DFT results

## ordered In0.5Ga0.25Al0.25N (P3m1), +1% biaxial strain in the (0001) plane, other dimensions held
HSE06@PBE results
theoretical smallest direct gap: 1.482 eV

## vacancy-ordered double perovskite Cs2SnCl6, at 2 GPa
HSE06@PBE results
theoretical smallest direct gap: 3.849 eV
expt.: Cs2SnCl6 (vacancy-ordered double perovskite, Fm-3m) at ambient pressure: band gap 3.9 eV

## SnSSe, sheet
r²SCAN results
theoretical smallest direct gap: 1.481 eV

## C2 Pb1 Si1 (I-42d)
HSE06@PBE results
theoretical smallest direct gap: 2.195 eV

## Cd2 Mg1 S2 Se1 (P3m1)
HSE06 results
theoretical smallest direct gap: 2.428 eV

## Hf1 Pt1 Si1 (F-43m), -1% biaxial strain in the (110) plane
PBE0@PBE results
theoretical smallest direct gap: 3.237 eV

## β-SnF2 (P212121)
TPSS results
theoretical smallest direct gap: 3.877 eV

## wurtzite GaAs (P63mc), at 1 GPa
PBE0 results
theoretical smallest direct gap: 1.561 eV
expt.: GaAs (cubic, F-43m) at ambient pressure: band gap 1.42 eV (direct)

## ordered LiCl0.75Br0.25 (C2/m), -1.2% biaxial strain in the (010) plane
r²SCAN results
theoretical smallest direct gap: 6.699 eV

## Ag1 F1 S1 Sr1 (P4/nmm), -2.4% uniaxial strain along [001]
PBEsol+D3(BJ) results
theoretical smallest direct gap: 1.449 eV

## Se1 Te1 W1, 2D form, +0.5% biaxial strain in its plane
PBEsol results
theoretical smallest direct gap: 1.444 eV

## ordered Cd0.25Zn0.75S0.5Te0.5 (Cmm2), +2% biaxial strain in the (010) plane
HSE06@PBE results
theoretical smallest direct gap: 1.517 eV

## M-YNbO4
PBE results
theoretical smallest direct gap: 3.777 eV
expt.: band gap 4.4 eV (transmittance)

## half-Heusler ZrNiSn (F-43m)
HSE06 results
theoretical smallest direct gap: 1.230 eV
expt.: smallest direct gap 1.0 eV (half-Heusler, single crystal, optical reflectivity with Kramers-Kronig analysis)

## ordered Cd0.5Zn0.5S0.5Se0.5 (Pmm2), +2.25% biaxial strain in the (100) plane
PBEsol results
theoretical smallest direct gap: 0.653 eV
expt.: Cd0.5Zn0.5S0.5Se0.5 (wurtzite, P63mc): band gap 2.45 eV (film, 300 K, optical transmission)

## ordered Sn0.5Si0.5O2 (Cmmm), +2.4% biaxial strain in the (001) plane
WC results
theoretical smallest direct gap: 1.774 eV

## zinc-blende InP (F-43m)
PBE results
theoretical smallest direct gap: 0.441 eV
expt.: band gap 1.42 eV

## ordered Hf0.5Ti0.5O2 (Pmn21), +1.12% shear strain between [001] and [010]
PBE results
theoretical smallest direct gap: 3.464 eV

## N2 O1 Si1 Ti1 (Cc), +1.2% biaxial strain in the (001) plane
HSE06+D3(BJ) results
theoretical smallest direct gap: 3.734 eV

## ordered Cd0.25Zn0.75S0.75Se0.25 (P3m1), +4.5% biaxial strain in the (0001) plane
PBEsol results
theoretical smallest direct gap: 1.236 eV

## ordered Mg0.25Cd0.25Zn0.5O (P3m1)
PBE0@PBE results
theoretical smallest direct gap: 2.775 eV

## Ga1 Li1 S2 (P-3m1), +3% biaxial strain in the (0001) plane
GW (G0W0@PBE) results
theoretical smallest direct gap: 3.051 eV
expt.: unstrained Ga1 Li1 S2 (orthorhombic Pna21): band gap 4.15 eV (single crystal, optical absorption)

## marcasite-type RuAs2 (Pnnm)
HSEsol results
theoretical smallest direct gap: 1.404 eV

## ordered BaZr0.5Ti0.5O3 (P4/mmm), +1.5% uniaxial strain along [110]
revPBE results
theoretical smallest direct gap: 2.007 eV

## Mo2S3Te (P3m1), -4.5% biaxial strain in the (0001) plane, other dimensions held
HSE06@PBE results
theoretical smallest direct gap: 1.506 eV

## ordered Hf0.5Ti0.5SSe, 2D form, +1.5% uniaxial strain along a shortest lattice vector
SCAN results
theoretical smallest direct gap: 0.468 eV

## Al2 Bi1 O6 Sc1 (R3), +1.6% uniaxial strain along [0001]
GW (G0W0@PBEsol) results
remark: doubtful: the step to a band edge, which was taken from another method's bands, may not hold here
theoretical smallest direct gap: 4.564 eV

## ordered Mg0.25Cd0.5Zn0.25O (Pm)
PBE+D4 results
theoretical smallest direct gap: 0.537 eV

## C2 Si1 Ti1 (P63mc)
HSE06 results
theoretical smallest direct gap: 2.025 eV

## ordered In0.5Ga0.5S0.5Se0.5, 2D form, +2.4% uniaxial strain in its plane, at right angles to a shortest lattice vector
r²SCAN results
theoretical smallest direct gap: 1.647 eV

## As1 Li1 O2 (R-3m)
MS2 results
theoretical smallest direct gap: 1.638 eV

## Ge1 S1, 2D form, -3% biaxial strain in its plane
HSE06@PBE results
theoretical smallest direct gap: 2.358 eV